Simulation summary

## HgCl2 (space group Pnma)
BEEF-vdW results
remark: it relaxed far from the starting structure
a-axis lattice constant: 13.357 Å
unit cell dimension b: 6.703 Å
cell length c: 4.678 Å
observed: a = 12.776, b = 5.986, c = 4.333 Å (on the paper's own axes)

## beta-pyrochlore KOs$_2$O$_6$
BLYP results
longitudinal sound velocity: 5.95 km/s
shear wave velocity: 3.48 km/s
Debye temperature: 463 K
observed: Debye temperature 280 K (β-pyrochlore)

## ScSI (space group Pmmn)
r²SCANh results
computed minimum vertical gap between the valence and conduction bands: 2.78 eV

## kamiokite (Fe$_2$Mo$_3$O$_8$)
MS2 results
mean atomic volume: 11 A^3/atom
observed: volume 11.20 Å³/atom (diffraction)

## rock-salt NaBr (space group Fm-3m)
r²SCAN+D4 results
static dielectric constant κ: 6
observed: static permittivity 6.4 (NaCl type, infrared reflectivity oscillator fit)

## tetragonal CaWO$_4$
PBE+D3 results
remark: the highest of several in any direction
ν$_{LO}$(Γ): 878 1/cm

## Na$_2$Be$_4$(B$_2$O$_5$)(BO$_3$)$_2$ (space group P1), on the r2SCAN structure
HSE06 with spin-orbit coupling results
computed bandgap energy: 6.9 eV

## YbAl$_2$ (space group Fd$\bar{3}$m)
PET-OMATPES (a learned potential that was trained on r²SCAN), at its own relaxed structure and not DFT's results
mean atomic volume: 20 A^3/atom